[AM05] Ce2O3 [P-3m1]: Ce spin moment = 0.79 Bohr magnetons
[revTPSS] CeTe3 [Cmcm]: Ce spin moment = 0.80 Bohr magnetons
[vdW-DF3-opt2] CeVO4 [I41/amd]: Ce spin moment = 0.72 Bohr magnetons
[PBE] CeCu2Si2 [I4/mmm]: Ce spin moment = 0.36 Bohr magnetons [experiment: ordered moment = 0.1 μB (ThCr2Si2 type, for Ce, incommensurate spin-density-wave order, neutron diffraction)]
[AM05] CeRu2Si2 [I4/mmm]: Ce spin moment = 0.00 Bohr magnetons
[LAK] cubic Laves phase CePt2: Ce spin moment = 1.09 Bohr magnetons
[RPBE] CeCo3B2 [P6/mmm]: Ce spin moment = 0.00 Bohr magnetons, Co spin moment = 0.00 Bohr magnetons
[HSE06] CeRhAs [Pnma]: Ce spin moment = 0.99 Bohr magnetons
[revPBE] CeRhIn5 [P4/mmm]: Ce spin moment = 0.76 Bohr magnetons [experiment: ordered moment = 0.54 μB (tetragonal HoCoGa5-type, single crystal, for Ce, 1.5 K, unpolarized single-crystal neutron diffraction)]
[r2SCANh] Ce3Al [P63/mmc]: Ce spin moment = 1.24 Bohr magnetons
[MS2] CeSi [Pnma]: Ce spin moment = 0.95 Bohr magnetons
[PBE] CePO4 [P21/c]: Ce spin moment = 0.94 Bohr magnetons
[B3LYP] tetragonal CeC2 [I4/mmm]: Ce spin moment = 0.95 Bohr magnetons [experiment: ordered moment = 1.74 μB (tetragonal, for Ce, 4.2 K)]
[LAK] C15 CeAl2: Ce spin moment = 0.97 Bohr magnetons [experiment: ordered moment = 0.89 μB (for Ce, maximum value in modulated-moment structure)]
[r2SCAN] Ce3Ga3Ge2O10S3 [P-62c]: Ce spin moment = 0.94 Bohr magnetons
[HSE06+D3] CeIr2 [Fd-3m]: Ce spin moment = 0.00 Bohr magnetons